First-principles data

[PBE+D3] cubic intermetallic AuIn2 (#225), biaxially strained by -0.8% in the (001) plane: volume = 24 Å³ per atom [experiment: unstrained AuIn2 (Fm-3m): volume = 22.91 Å³/atom (diffraction)]
[GLLB-SC] rutile SnO2 (P42/mnm), at 6 GPa: mh* (harmonic average over directions) = 1.536 mₑ